{"formula": "Se7 Te1 W4", "sg": "Cm, No. 8", "case": "(100) biaxial strain, ε = -1.2%", "xc": "GFN1-xTB (tight binding)", "volume per atom [Å³ per atom]": 18.5}
{"formula": "Ca2TiSnO6", "sg": "P4/mmm", "xc": "GGA-PBE", "volume per atom [Å³ per atom]": 12.7}
{"formula": "BaSr2Zr3O9", "sg": "P-3m1", "xc": "GGA-PBE", "volume per atom [Å³ per atom]": 14.9}
{"formula": "Nb3 Se8 Ti1", "sg": "C2/m, No. 12", "xc": "SevenNet-l3i5 (machine-learned potential)", "volume per atom [Å³ per atom]": 22.5}
{"formula": "antiperovskite ZnCNi3", "xc": "r2SCAN meta-GGA", "volume per atom [Å³ per atom]": 10.4}
{"formula": "MnPd", "sg": "R-3m", "xc": "GGA-PBEsol", "remark": "not the ground state", "volume per atom [Å³ per atom]": 14.4, "lab value": "MnPd (P4/mmm): volume = 14.84 Å³/atom (diffraction)"}
{"formula": "2H-indium arsenide", "xc": "GGA-PBE", "volume per atom [Å³ per atom]": 29.4, "lab value": "InAs (F-43m): volume = 27.79 Å³/atom (diffraction)"}
{"formula": "S1 Se1 W1", "sg": "P-6m2, No. 187", "xc": "GFN1-xTB (tight binding)", "volume per atom [Å³ per atom]": 17.9}
{"formula": "Ag2ClI", "sg": "P4mm", "xc": "MACE-MPA-0+D3(BJ) (machine-learned potential)", "volume per atom [Å³ per atom]": 24.9}
{"formula": "SnSiO4", "sg": "P2", "xc": "LAK", "volume per atom [Å³ per atom]": 14.1}
{"formula": "Ir2 Mn5 Mo1", "sg": "Amm2, No. 38", "case": "(010) biaxial strain, ε = +1.6%", "xc": "MACE-MPA-0 (machine-learned potential)", "volume per atom [Å³ per atom]": 13.0}
{"formula": "WN", "sg": "P63/mmc", "xc": "MACE-MPA-0 (machine-learned potential)", "volume per atom [Å³ per atom]": 9.9, "lab value": "WN (P-6m2): volume = 10.23 Å³/atom (diffraction)"}
{"formula": "C1 Hf1 N1 Ti1", "sg": "P3m1, No. 156", "xc": "GGA-PBE", "volume per atom [Å³ per atom]": 11.5}
{"formula": "Bi1 N2 Sb1 Sr6", "sg": "Fm-3m, No. 225", "xc": "GGA-PBE", "volume per atom [Å³ per atom]": 28.7}
{"formula": "Cd1 S3 Zn2", "sg": "R3, No. 146", "xc": "Stillinger-Weber (force field)", "volume per atom [Å³ per atom]": 21.4}
{"formula": "tetragonal lithium indium oxide", "case": "20 GPa", "xc": "GGA-PBEsol", "volume per atom [Å³ per atom]": 9.4}